CMn2 in P-3m1, #164 | r²SCAN+rVV10 | density of states within about 0.2 eV of the Fermi level: 0.595 states/eV per atom | mean Fermi velocity: 3.596 10⁵ m/s | spin polarisation near the Fermi level: -26.87 % | largest spin moment on one atom: 2.740 μB
ZnTe in P63mc, started as P63mc (form 1) | PBEsol+D3 | volume: 27.0 Å³/atom; vs measured: ZnTe (F-43m): volume = 28.08 Å³/atom (diffraction)
KMgSbBr2Cl4 in C2, #5 | GGA-PBEsol | energy of formation: -1.45 eV/atom
Ta5W2 in I4/mmm, #139 | PET-OMat-S (machine-learned potential) | bulk modulus: 210 GPa
RbAlSbH in P6_3mc, #186 | GGA-PBEsol | static permittivity: 9.7
LiAg2BiCl6 in R3, #146 | SCAN | calculated smallest direct gap: 3.315 eV
CdIrF6 in R-3 | r²SCAN | shear modulus (Hill average): 13.29 GPa | Young's modulus (Hill average): 34.60 GPa | elastic constant C11: 38.59 GPa | elastic constant C12: 15.50 GPa | elastic constant C13: 27.82 GPa | elastic constant C33: 60.19 GPa
Ge4STe3 in R3m, #160, +0.5% biaxial strain parallel to (0001) | GGA-PBEsol | energy relative to the unstrained cell: 0.215 meV/atom | mean in-plane stress, positive in tension: 0.346 GPa
NaSbS2 in C2/m, +3% biaxial strain in the (001) plane | PET-OMAD-S (machine-learned potential) | energy relative to the unstrained cell: 10.62 meV/atom | mean in-plane stress, positive in tension: 2.375 GPa
KHF2 in P6_3/mmc, #194, in the unit cell of TlHF2 | HSE | bulk modulus: 9 GPa; vs measured: unstrained KHF2 (I4/mcm): bulk modulus = 25.1 GPa (powder)
HfSTe in Aem2 | r²SCAN+rVV10 | lattice constant a: 13.03 Å | lattice constant b: 3.805 Å | lattice constant c: 6.562 Å | density: 6.906 g/cm³ | mean distance to the nearest neighbour: 2.650 Å
ScMnPt4 in F-43m, #216 | rMS-RPBEl | density of states within about 0.2 eV of the Fermi level: 0.626 states/eV per atom | spin polarisation near the Fermi level: -33.61 % | largest spin moment on one atom: 4.292 μB
SrCa3Po4 in Pm-3m, #221 | mTASK | onset of strong absorption (10 per μm): 4.128 eV | reflectance at 589 nm: 15.46 % | refractive index at 589 nm: 2.296 | extinction coefficient at 589 nm: 0.000 | refractive index at 193 nm: 1.869 | extinction coefficient at 193 nm: 1.547
Nb2Re2S7Te in Pm, #6 | HISS | mean electron mass: 0.77 m_e
NiPt3 in P4/mmm, #123 | WC (remark: not the ground state) | energy of formation: -0.04 eV/atom
WVRe2Te8 in Imm2, #44 | SG4 (remark: doubtful: the average over energy may be far from the value at the Fermi level itself, and can even change the other way) | density of states within about 0.4 eV of the Fermi level: 0.610 states/eV per atom
Ga2Al3BAs6 in Cm, +2.4% biaxial strain in the (010) plane, other dimensions held | GGA-PBEsol | mean electron mass: 0.11 m_e
CuScS2 in I-42d, #122 | GGA-PBEsol | calculated smallest direct gap: 1.335 eV; vs measured: CuScS2 (P3m1): smallest direct gap = 2.3 eV (optical absorption)
SrPbCu4O6 in C2/m, #12, under uniaxial strain of -4.5% in the [100] direction, other dimensions fixed | r²SCAN | mean distance to the nearest neighbour: 1.997 Å | shortest distance from Sr to its first shell of neighbours: 2.585 Å | longest distance from Sr to its first shell of neighbours: 2.611 Å
Co7NiGe4 in C2/m, #12 | HSE03 | net moment: 0.87 μB/atom
Al2B3N5 in I-4m2, #119 | GGA-PBEsol | calculated band gap: 2.34 eV
Ag2CdSiS4 in Pmn2_1, #31 | LAK (remark: doubtful: it includes the strain energy of another functional's geometry) | energy of formation: -0.67 eV/atom
C14H18Br2At2N2 in P-1, #2 | r²SCAN (remark: doubtful) | mean electron mass: 4.22 m_e
W3MoSe4Te4 in Cm, #8, -1% [100] uniaxial strain | r²SCAN+D3(BJ) | hole mass (harmonic mean over directions): 1.105 m_e | energy relative to the unstrained cell: 0.399 meV/atom | uniaxial stress, positive in tension: -0.476 GPa